First-principles data

HSE06 gives monoclinic Li3LuBr6 [C2/c] a calculated min. direct gap of 5.76 eV, a calculated Eg (with SOC) of 5.47 eV and a calculated minimum direct band gap with spin-orbit coupling of 5.71 eV.

HSE06 gives monoclinic Li2In2GeS6 [Cc] a calculated min. direct gap of 3.13 eV and a calculated Eg (with SOC) of 3.13 eV. In experiments on Li2In2GeS6 (Cc), the band gap is 3.45 eV (powder).

r²SCAN+U gives monoclinic Ba3U4O12 [C2/m] a calculated min. direct gap of 1.29 eV and a calculated Eg (with SOC) of 0.88 eV.

HSE06 gives monoclinic Ba2CdUS6 [C2/m] a calculated min. direct gap of 2.03 eV, a calculated Eg (with SOC) of 1.79 eV and a calculated minimum direct band gap with spin-orbit coupling of 1.79 eV.

HSE06 predicts that trigonal RbCaCrCl6 [P-31c] has a calculated min. direct gap of 4.33 eV.

HSE06 predicts that trigonal Mn4Ta2O9 [P-3c1] has a calculated min. direct gap of 4.12 eV and a calculated Eg (with SOC) of 4.10 eV. Experiment gives it a band gap of 3.5 eV (powder, UV-vis diffuse reflectance).

HSE06 gives trigonal Mg2Cd2O3(OH)2 [P-3m1] a calculated min. direct gap of 2.75 eV and a calculated Eg (with SOC) of 2.74 eV.

HSE06 gives tetragonal Rb2Ca2BiAs [P4mm] a calculated min. direct gap of 1.68 eV, a calculated Eg (with SOC) of 1.20 eV and a calculated minimum direct band gap with spin-orbit coupling of 1.21 eV.

HSE06 predicts that Ce2Ti2SiO9 [C2/m] has a calculated min. direct gap of 2.06 eV.

HSE06 predicts that FeGeOSe [P212121] has a calculated min. direct gap of 1.75 eV.

HSE06 predicts that orthorhombic CsHgF5 [Imma] has a calculated min. direct gap of 0.85 eV.

HSE06 predicts that triclinic AgCuHg2F8 [P-1] has a calculated min. direct gap of 2.94 eV and a calculated Eg (with SOC) of 2.63 eV.

r²SCAN+rVV10 predicts that C18H10F4N2O5Zn [P-1] has a calculated min. direct gap of 3.06 eV.

HSE06 gives C11H14Cl3NO3 [P21] a calculated min. direct gap of 5.40 eV and a calculated Eg (with SOC) of 5.40 eV.

HSE06 predicts that GdPuBr6 [C2] has a calculated min. direct gap of 3.48 eV.

r²SCAN+rVV10 predicts that monoclinic InSiSe3 [C2/m] has a calculated min. direct gap of 1.31 eV.

HSE06 gives rhombohedral Cs2K2CdAs2 [R-3m] a calculated min. direct gap of 1.40 eV and a calculated Eg (with SOC) of 1.20 eV.

HSE06 gives rhombohedral RbIr(PO4)2 [R-3] a calculated min. direct gap of 1.20 eV.

r²SCAN gives monoclinic AgH2F3 [C2/c] a calculated min. direct gap of 2.76 eV.

HSE06 predicts that C22H26Br2N2O2 [P-1] has a calculated min. direct gap of 3.71 eV and a calculated Eg (with SOC) of 3.65 eV.

HSE06 predicts that orthorhombic LiCu2O2 [Pnma] has a calculated min. direct gap of 2.56 eV.

r²SCAN gives Ra2GdAmO6 [Fm-3m] a calculated min. direct gap of 1.72 eV and a calculated Eg (with SOC) of 1.39 eV.

r²SCAN+U gives Mn2OF3 [Imma] a calculated min. direct gap of 0.34 eV.

HSE06 gives monoclinic In2Cr2TiS6 [C2/m] a calculated min. direct gap of 0.89 eV.

HSE06 gives monoclinic RbCaMnCl5 [C2/c] a calculated min. direct gap of 5.67 eV.

HSE06 gives RbKCuBr4 [P21/m] a calculated min. direct gap of 1.85 eV.

HSE06 gives C10H10S8 [P-1] a calculated min. direct gap of 2.66 eV and a calculated Eg (with SOC) of 2.63 eV.

r²SCAN+rVV10 predicts that monoclinic Pb2HgO2IBr [Cm] has a calculated min. direct gap of 2.61 eV and a calculated Eg (with SOC) of 1.91 eV.

GW (G₀W₀@r²SCAN) predicts that rhombohedral gallium(III) selenate [R-3] has a calculated min. direct gap of 6.13 eV, a Z_VBM of 0.78, a quasiparticle renormalization factor Z at the CBM of 0.83, a calculated Eg (with SOC) of 6.10 eV and a calculated minimum direct band gap with spin-orbit coupling of 6.12 eV.

HSE06 gives rhombohedral KLuPo2 [R-3m] a calculated min. direct gap of 2.16 eV, a calculated Eg (with SOC) of 0.82 eV and a calculated minimum direct band gap with spin-orbit coupling of 1.25 eV.

r²SCAN+U predicts that YNiF6 [P-1] has a calculated min. direct gap of 1.25 eV.

HSE06 predicts that Pb2ZrF8 [Pnma] has a calculated min. direct gap of 6.99 eV, a calculated Eg (with SOC) of 6.36 eV and a calculated minimum direct band gap with spin-orbit coupling of 6.36 eV.